Simulation summary

PBE0@PBE predicts that Cd substituting for Zn in Sn2ZnO3 in P21/m (1 in 4) has a calculated largest energy gap near the Fermi level of 1.836 eV and a calculated occupied-unoccupied gap of 1.836 eV.

DFT-PBE gives a neutral Va_Pt center in PdPtSi2 in Pmc2_1, #26 ((001) biaxial strain ε = -2% (indexed on the ordered crystal's axes), 32 atoms per cell, elemental reference states) an energy of formation of 1.56 eV.

DFT (LDA) predicts that the (10-10) face of wurtzite aluminium phosphide (16.6 Å thick film) has a surface formation energy of 0.95 J m-2.

DFT-PBE gives the (100) face of BrClTi in P4/nmm, #129 (11.5 Å thick film) a mean nearest-neighbour distance of 2.609 Å, a vertical distance between the film's topmost and bottommost nuclei of 10.84 Å and a minimum interatomic distance of 2.442 Å.

SevenNet-l3i5 (machine-learned potential) gives a Si_Al center (next to 8 Al and 4 Mo) in Al6MoNb in P4/mmm, #123 (1/24 substitution) a ΔE_sub of 0.00 eV.

HSE06@PBE predicts that a two-dimensional crystal of Al5Ga3Se4Te4 has a calculated largest energy gap near the Fermi level of 1.913 eV and a calculated occupied-unoccupied gap of 1.913 eV.

DFT-PBEsol predicts that Mg3SSeTe2Zn in Pm, #6 has a V/N of 27.4 Å³ per atom.

DFT (LDA) gives a Ta_Sn center (site 1 of 2) in PtS4Sn in P3m1, #156 (1/6 substitution) (remark: doubtful: it includes the strain energy of another functional's geometry) a ΔE_sub of -1.77 eV.

DFT-r2SCAN gives the (11-20) face of CuPt-ordered AsGa2Sb in R3m, #160 (10.4 Å thick film) an ionisation energy of 4.89 eV.

DFT (LDA) predicts that the (11-20) surface of HfMoN2 in P-6m2 (4.4 Å film) (remark: doubtful: the gap is so narrow that the bands may be crossed or inverted) has a calculated Eg^dir of 0.276 eV.

DFT-PBE predicts that a Si_Al center in AlGa2Sb3 in P3m1, #156 (1/4 substitution) has a length of lattice vector a of 4.422 Å, a lattice parameter c of 10.72 Å, a mean distance between the dopant and its 4 nearest neighbours of 2.677 Å and a relative variation of the volume per atom of 0.577 %.

PET-OMAD-S (machine-learned potential) predicts that the (100) face of Ni3Sn in Pmmn, #59 (8.4 Å thick film) has a surface formation energy of 1.56 J m-2.

DFT-PBE gives HfZr in P-6m2, #187 (at a (0001) biaxial strain of +2%) a D(E) averaged from about 0.4 eV below to about 0.4 eV above EF of 0.959 states/eV per atom.

In the lab, WS2 (R3m) shows an electron affinity of 3.62 eV (film, 1 layer, inverse photoemission with UPS). DFT (LDA) predicts that a sheet of WS2 in P63/mmc (2 layers) has a conduction band minimum below the vacuum level of 4.13 eV.

DFT-PBE gives a Ba_Cs center in CsF2K in P4/mmm, #123 (1/8 substitution) a ΔE_sub of -0.10 eV.

DFT-r2SCAN predicts that a neutral O_i center in MoSi4W in P2_1/m, #11 (24-atom cell, μi = μi(pure element)) has an energy of formation of 1.77 eV.

PBE0@PBE predicts that a neutral Se_i center in S4Se2W3 in P3m1, #156 (36 atoms/cell) has a calculated largest energy gap near the Fermi level of 1.397 eV and a calculated occupied-unoccupied gap of 1.397 eV.

DFT-PBEsol gives a neutral Mg vacancy (site 2 of 2) in Mg2Zn4S3Te3 in P3m1 (36-atom cell) a calculated largest energy gap near the Fermi level of 0.569 eV and a calculated occupied-unoccupied gap of 0.000 eV.

In the lab, GaAs (sphalerite, F-43m) shows a band gap of 1.42 eV (298 K). PBE0@PBE gives wurtzite GaAs in P63mc a calculated Eg^dir of 1.870 eV.

revPBE predicts that As substituting for S in Zr2N2S in C2/m (under +2.4% of biaxial strain in the (11-20) plane, 1 in 7) (remark: doubtful: it includes the strain energy of another functional's geometry) has a ΔE_sub of 2.65 eV.

PET-OMat-S+D3(BJ) (machine-learned potential) gives GaIn3Se4 in Pm, #6 a V/N of 28.0 Å³ per atom.

PET-OMat-S (machine-learned potential) predicts that Pb4S4SeSn4Te3 in R3m, #160 has a bulk modulus K of 34 GPa.

RPBE gives O5SnW in Pmc2_1, #26 (remark: doubtful) a harmonic mean of the directional hole effective masses of 3.176 mₑ.

DFT-PBEsol gives AlAs3Ga5P3 in Pm, #6 (remark: doubtful) an electron band mass of 0.31 mₑ.

DFT-r2SCAN predicts that an Al_Ge center (site 3 of 3) in a sheet of GeAs (germanium arsenide) (with 8.33% aluminum) has an out-of-plane distance between the outermost atoms of 5.049 Å, a mean distance between the dopant and its 4 nearest neighbours of 2.505 Å and a ΔA_atom/A_atom of -0.607 %.

DFT-PBEsol gives a neutral Va_Zn center (site 2 of 3) in MgO2Zn in P3m1, #156 (36-atom cell, μi = μi(pure element)) an energy of formation of 5.59 eV.

DFT-PBE predicts that a neutral Si vacancy (site 8 of 8) in SnGeSi8 in R3m (30-atom cell, from the pure elements) (remark: doubtful) has an energy of formation of 2.64 eV.

Experiment gives BaSnO3 (Pm-3m) a volume of 13.87 Å³/atom (diffraction). DFT (LDA) gives cubic barium tin oxide in Pm-3m, #221 a V/N of 13.7 Å³ per atom.

DFT-PBE gives the (010) surface of WMo2AlN4 in Cm (6.2 Å film) an ionisation energy of 4.23 eV.

Experimentally, Mg0.25Zn0.75O (alloy, wurtzite, P63mc) has a band gap of 3.8 eV (film, 300 K, optical absorption). DFT-PBEsol predicts that the (11-20) face of MgO4Zn3 in P3m1, #156 (6.5 Å thick film) has a calculated Eg^dir of 1.786 eV.

MACE-MPA-0 (machine-learned potential) gives the (100) face of MgSiO3 (magnesium metasilicate) in C2/m, #12 (5.2 Å thick film) a surface formation energy of 0.81 J m-2.

DFT-PBEsol gives LaMg2O6Ta in R-3, #148 a length of lattice vector a of 5.567 Å and a lattice parameter c of 14.28 Å.